Calculated properties

| crystal | space group | case | theory | remark | result | experimental value |
|---|---|---|---|---|---|---|
| NaBaHgSb | F-43m | - | LDA | - | shear modulus (Hill average) 13.76 GPa; Young's modulus (Hill average) 36.95 GPa; elastic constant C11 64.54 GPa; elastic constant C12 26.45 GPa; elastic constant C44 11.04 GPa | - |
| Mg5ZnSe5Te | P3 | - | PET-OMat-S (machine-learned potential) | - | shear modulus (Hill average) 16.83 GPa; Young's modulus (Hill average) 44.82 GPa; elastic constant C11 68.90 GPa; elastic constant C12 35.86 GPa; elastic constant C13 29.25 GPa; elastic constant C33 72.19 GPa | - |
| V5MnOs4 | P4/mmm | - | MACE-MPA-0 (machine-learned potential) | - | shear modulus (Hill average) 101.7 GPa; Young's modulus (Hill average) 270.1 GPa; elastic constant C11 404.9 GPa; elastic constant C12 192.9 GPa; elastic constant C13 215.9 GPa; elastic constant C33 312.8 GPa | - |
| Ba2OsBiO6 | R-3 | - | MACE-MPA-0 (machine-learned potential) | doubtful: the cell is unstable against strain in DFT | shear modulus (Hill average) 25.94 GPa; Young's modulus (Hill average) 72.96 GPa; elastic constant C11 173.9 GPa; elastic constant C12 135.3 GPa; elastic constant C13 98.78 GPa; elastic constant C33 163.6 GPa | - |
| HfMgTi2P2 | I4mm | - | SevenNet-0 (machine-learned potential) | - | shear modulus (Hill average) 28.99 GPa; Young's modulus (Hill average) 80.12 GPa; elastic constant C11 139.1 GPa; elastic constant C12 92.68 GPa; elastic constant C13 97.62 GPa; elastic constant C33 167.2 GPa | - |
| MnPdNiGa | I-4m2 | - | PET-OMat-S (machine-learned potential) | - | shear modulus (Hill average) 49.93 GPa; Young's modulus (Hill average) 133.4 GPa; elastic constant C11 171.1 GPa; elastic constant C12 102.5 GPa; elastic constant C13 125.7 GPa; elastic constant C33 178.7 GPa | - |
| ordered Y2AgIn0.5Ga0.5 | R-3m | - | PET-OMat-S (machine-learned potential) | - | shear modulus (Hill average) 27.85 GPa; Young's modulus (Hill average) 72.71 GPa; elastic constant C11 102.7 GPa; elastic constant C12 47.79 GPa; elastic constant C13 36.23 GPa; elastic constant C33 114.4 GPa | - |
| InAs | Pa-3 | - | PET-OMat-S (machine-learned potential) | - | shear modulus (Hill average) 24.43 GPa; Young's modulus (Hill average) 62.29 GPa; elastic constant C11 79.44 GPa; elastic constant C12 29.44 GPa; elastic constant C44 24.06 GPa; Poisson's ratio (Hill average) 0.275 | InAs (F-43m): shear modulus 29.5 GPa (isotropic average of measured elastic constants), Young's modulus 76 GPa (polycrystal), Poisson's ratio 0.3 |
| BaPdRhGe2 | F222 | F222 ordered phase | MACE-MPA-0 (machine-learned potential) | - | shear modulus (Hill average) 24.50 GPa; Young's modulus (Hill average) 64.66 GPa; highest zone-centre vibration of the computed cell 217.7 cm⁻¹; Poisson's ratio (Hill average) 0.320; longitudinal speed of sound in a polycrystal 3.565 km/s; transverse speed of sound in a polycrystal 1.836 km/s | - |
| CsRbAgBi | P2_1/m | - | PBEsol | - | shear modulus (Hill average) 6.26 GPa; Young's modulus (Hill average) 16.46 GPa; Poisson's ratio (Hill average) 0.314; longitudinal speed of sound in a polycrystal 2.042 km/s; transverse speed of sound in a polycrystal 1.063 km/s | - |
| Ca3RuFe2O9 | P4/mmm | - | SevenNet-0 (machine-learned potential) | - | shear modulus (Hill average) 41.35 GPa; Young's modulus (Hill average) 112.5 GPa; elastic constant C11 228.2 GPa; elastic constant C12 111.1 GPa; elastic constant C13 93.35 GPa; elastic constant C33 176.4 GPa | - |
| NbRuCo2 | Amm2 | - | PET-OMat-S (machine-learned potential) | - | shear modulus (Hill average) 95.43 GPa; Young's modulus (Hill average) 250.6 GPa; Poisson's ratio (Hill average) 0.313; longitudinal speed of sound in a polycrystal 5.956 km/s; transverse speed of sound in a polycrystal 3.109 km/s; elastic Debye temperature 439.1 K | - |
| Zr4NbC3N2 | R-3m | - | SevenNet-0 (machine-learned potential) | - | shear modulus (Hill average) 125.0 GPa; Young's modulus (Hill average) 323.2 GPa; elastic constant C11 416.0 GPa; elastic constant C12 168.7 GPa; elastic constant C13 189.1 GPa; elastic constant C33 410.4 GPa | - |
| Hg3ZnSTe3 | R3m | - | Stillinger-Weber (force field) | - | shear modulus (Hill average) 16.51 GPa; Young's modulus (Hill average) 44.58 GPa; elastic constant C11 74.06 GPa; elastic constant C12 38.39 GPa; elastic constant C13 36.55 GPa; elastic constant C33 75.44 GPa | - |
| Hg2Zn3Se2STe2 | P1 | P1 order with 59% unlike pairs | Stillinger-Weber (force field) | - | shear modulus (Hill average) 24.96 GPa; Young's modulus (Hill average) 66.39 GPa; highest zone-centre vibration of the computed cell 406.7 cm⁻¹; energy relative to the Cm order with 46% unlike pairs 0.778 meV/atom; Poisson's ratio (Hill average) 0.330; longitudinal speed of sound in a polycrystal 3.870 km/s | - |
| W3TaSi8 | Cmmm | - | MACE-MPA-0 (machine-learned potential) | - | shear modulus (Hill average) 180.9 GPa; Young's modulus (Hill average) 445.1 GPa; Poisson's ratio (Hill average) 0.230; longitudinal speed of sound in a polycrystal 7.305 km/s; transverse speed of sound in a polycrystal 4.327 km/s; elastic Debye temperature 596.3 K | - |
| In8P7Sb | P-4m2 | - | PET-OMAD-S (machine-learned potential) | - | shear modulus (Hill average) 29.07 GPa; Young's modulus (Hill average) 75.29 GPa; elastic constant C11 106.7 GPa; elastic constant C12 28.79 GPa; elastic constant C13 48.62 GPa; elastic constant C33 85.99 GPa | - |
| ordered LiAl0.5Ga0.5Se2 | I-4 | - | PET-OMAD-S (machine-learned potential) | - | shear modulus (Hill average) 16.84 GPa; Young's modulus (Hill average) 43.98 GPa; elastic constant C11 53.27 GPa; elastic constant C12 25.16 GPa; elastic constant C13 32.78 GPa; elastic constant C33 52.42 GPa | - |
| YSc2S3 | P-3m1 | - | MACE-MPA-0 (machine-learned potential) | - | shear modulus (Hill average) 53.46 GPa; Young's modulus (Hill average) 134.8 GPa; elastic constant C11 157.8 GPa; elastic constant C12 46.63 GPa; elastic constant C13 73.42 GPa; elastic constant C33 141.2 GPa | - |
| ScPdNS | P4/mmm | - | PET-OMat-S (machine-learned potential) | - | shear modulus (Hill average) 58.68 GPa; Young's modulus (Hill average) 155.2 GPa; elastic constant C11 301.7 GPa; elastic constant C12 142.0 GPa; elastic constant C13 50.19 GPa; elastic constant C33 248.2 GPa | - |
| MgZr4Co5 | P4/mmm | - | EAM (force field) | - | shear modulus (Hill average) 39.00 GPa; Young's modulus (Hill average) 105.2 GPa; elastic constant C11 136.4 GPa; elastic constant C12 105.6 GPa; elastic constant C13 105.6 GPa; elastic constant C33 135.8 GPa | - |
| LiZr2Mo | P4/mmm | - | PET-OMat-S (machine-learned potential) | - | shear modulus (Hill average) 22.15 GPa; Young's modulus (Hill average) 58.92 GPa; elastic constant C11 153.1 GPa; elastic constant C12 56.67 GPa; elastic constant C13 42.28 GPa; elastic constant C33 45.26 GPa | - |
| Re3Cr2 | P4/mmm | - | PET-OMat-S (machine-learned potential) | - | shear modulus (Hill average) 106.0 GPa; Young's modulus (Hill average) 284.1 GPa; elastic constant C11 413.4 GPa; elastic constant C12 224.5 GPa; elastic constant C13 257.4 GPa; elastic constant C33 369.0 GPa | - |
| Cr2Pd3Pt3 | Fmmm | - | MACE-MPA-0 (machine-learned potential) | not the ground state | shear modulus (Hill average) 90.49 GPa; Young's modulus (Hill average) 236.1 GPa; highest zone-centre vibration of the computed cell 230.9 cm⁻¹; Poisson's ratio (Hill average) 0.305; longitudinal speed of sound in a polycrystal 4.818 km/s; transverse speed of sound in a polycrystal 2.553 km/s | - |
| In2GaTeSe2 | Cm | - | PET-OMat-S+D3(BJ) (machine-learned potential) | - | shear modulus (Hill average) 14.71 GPa; Young's modulus (Hill average) 37.36 GPa; Poisson's ratio (Hill average) 0.270 | - |
| MoV2C | Cmcm | - | PET-OMat-S (machine-learned potential) | - | shear modulus (Hill average) 133.3 GPa; Young's modulus (Hill average) 344.0 GPa; Poisson's ratio (Hill average) 0.290; longitudinal speed of sound in a polycrystal 7.691 km/s; transverse speed of sound in a polycrystal 4.179 km/s; elastic Debye temperature 616.5 K | - |
| MgCd5Se2Te4 | P3m1 | - | PBEsol | - | shear modulus (Hill average) 13.57 GPa; Young's modulus (Hill average) 36.90 GPa; elastic constant C11 62.98 GPa; elastic constant C12 36.39 GPa; elastic constant C13 30.65 GPa | - |
| BaRhBiO6 | P-31c | - | MACE-MPA-0 (machine-learned potential) | - | shear modulus (Hill average) 20.00 GPa; Young's modulus (Hill average) 54.58 GPa; highest zone-centre vibration of the computed cell 551.1 cm⁻¹; energy relative to the P312 order 0.172 meV/atom; Poisson's ratio (Hill average) 0.364; longitudinal speed of sound in a polycrystal 4.005 km/s | - |
| CoNi2Pt3Al6 | Pm | - | MACE-MPA-0 (machine-learned potential) | - | shear modulus (Hill average) 49.34 GPa; Young's modulus (Hill average) 136.0 GPa; Poisson's ratio (Hill average) 0.378; longitudinal speed of sound in a polycrystal 5.120 km/s; transverse speed of sound in a polycrystal 2.268 km/s; elastic Debye temperature 321.4 K | - |
| LaNb2Si2C | P4/mmm | - | MACE-MPA-0 (machine-learned potential) | - | shear modulus (Hill average) 74.75 GPa; Young's modulus (Hill average) 192.4 GPa; elastic constant C11 306.3 GPa; elastic constant C12 122.6 GPa; elastic constant C13 88.03 GPa; elastic constant C33 192.3 GPa | - |
| ordered Cd0.25Hg0.25Zn0.5S | Pm | - | PBEsol | - | shear modulus (Hill average) 23.97 GPa; Young's modulus (Hill average) 64.37 GPa; Poisson's ratio (Hill average) 0.343; longitudinal speed of sound in a polycrystal 4.306 km/s; transverse speed of sound in a polycrystal 2.105 km/s | - |
| CoNi3Se4 | P-43m | - | MACE-MPA-0 (machine-learned potential) | - | shear modulus (Hill average) 18.83 GPa; Young's modulus (Hill average) 48.64 GPa; elastic constant C11 61.01 GPa; elastic constant C12 27.76 GPa; elastic constant C44 20.47 GPa; Poisson's ratio (Hill average) 0.291 | - |